Simulation summary

Compound; Space group; System; Method; Remark; Cell volume per atom [A^3/atom]; experiment
B1 aluminium phosphide; -; -; DFT (PBEsol); -; 15.9; -
BeTe; P-3m1; -; MACE-MPA-0+D3(BJ) (machine-learned potential); -; 23.5; -
3R-WS2; R3m; +2.4% uniaxial strain along [1-100]; GFN1-xTB (tight binding); doubtful: it relaxed to a cell whose proportions differ from the given one's by over 8%; 17.2; unstrained WS2 (R3m): volume = 17.74 Å³/atom (diffraction)
Ni2LaAs2; P-3m1; -; DFT (r2SCAN); -; 18.9; -
ordered In0.5Al0.5N; R3m; -; DFT (r2SCAN); -; 12.9; -
AlYAg; P6_3/mmc; -; OFR2; -; 21.1; -
SnCu2Te3; Imm2; (010)-plane biaxial strain: +3%; HSE12s; -; 30.4; -
Zn3Cd2S2Te3; R3m; under 1 GPa pressure; DFT (r2SCAN); -; 26.8; -
Ag2InGaSeTe3; P1; at 2 GPa; DFT (r2SCAN); -; 29.6; -
cadmium telluride; P4_2/mnm; -; r2SCANh; -; 36.9; CdTe (F-43m): volume = 34.01 Å³/atom (diffraction)
NbAu4; I4/m; -; PET-OMat-S (machine-learned potential); -; 17.8; -
AlGa4ScSb6; P3m1; -; OFR2; -; 29.4; -
CrB-type scandium monosilicide; Cmcm; under 2.5 GPa pressure; r2SCAN-L; -; 17.5; -
CaPtMnSi2; I-4m2; -; DFT (r2SCAN); -; 17.2; -
Cs2SiAsP; Ima2; -; DFT (r2SCAN); -; 34.8; -
C2F6S; P2_1/m; under 4 GPa pressure; BEEF-vdW; -; 12.1; -